Computed values

crystal; space group; system; functional; remark; magnetization M [μB/atom]; experimental value
Mn2FeCo; P4mm; +1.5% (110) biaxial strain; GGA-PBE; -; 1.70; -
PbMnCl6; Pmma; on the lattice of PbTiCl6; rVV10; -; 0.48; -
Li2VMo2O8; P1; -; PBE+U; -; 0.23; -
Mg8Ni4B; Fd-3m; -; GGA-PBE; -; 0.00; -
VMnN; I4_1md; -; GGA-PBE; doubtful; 0.34; -
Pb4FeTaO8; Cmmm; -; GGA-PBEsol; doubtful; 0.13; -
CdMnVO4; Cmcm; -; PBE+U; -; 0.57; -
SrTi2ZrO6; P4/mmm; under 4 GPa; GGA-PBE; doubtful; 0.02; -
L12-ordered Fe3Pt; -; under 3 GPa; RPBE; -; 2.14; Fe0.75Pt0.25 (Pm-3m) at ambient pressure: saturation moment per atom = 2.15 μB
MnFe5; P-3m1; -; r2SCAN meta-GGA; -; 2.02; -
ScNi5; P6/mmm; uniaxial strain ε = -0.8% along [0001]; GGA-PBEsol; -; 0.26; -
MnCo3O6; Cmmm; -; r2SCAN meta-GGA; -; 0.00; -
MnFeAl2; P4/mmm; -; optB86b-vdW; -; 0.61; MnFeAl2 (alloy, Pm-3m): saturation moment per atom = 0.4725 μB (5 K, vibrating sample magnetometry)
MnAu2; I4/mmm; +3% (001) biaxial strain; GGA-PBE; -; 1.35; unstrained MnAu2 (I4/mmm): saturation moment per atom = 1.16 μB (in a saturating field, field-induced ferromagnetic state, above 20 kOe)
Fe3Co8Si5; Pm-3m; -; GGA-PBE; -; 1.12; -
Co3Au; Pm-3m; -; vdW-DF-C09; -; 1.26; -
LiNiP2O7; C2; -1.6% biaxial strain in the (100) plane; r2SCAN meta-GGA; -; 0.09; -
Na2NiInF7; Imma; -; PBE+U; -; 0.00; saturation moment per atom = 0.00245 μB (spontaneous moment, extrapolated to 0 K, magnetisation)
Hf2VO6; P-3m1; -; r2SCAN meta-GGA; -; 0.11; -
Cu2F3; R-3c; -; HSEsol; -; 0.20; -
VMoS2Se2; P3m1; +1.5% (0001) biaxial strain; DFT-LDA; -; 0.11; -
WFe; Cmmm; +2% uniaxial strain along [001]; GGA-PBE; -; 0.00; -
Ge2VSbTe5; P3m1; +0.8% (0001) biaxial strain; HSE06 hybrid DFT; -; 0.22; -
Mn2BiCl; P-6m2; -; GGA-PBEsol; -; 0.00; -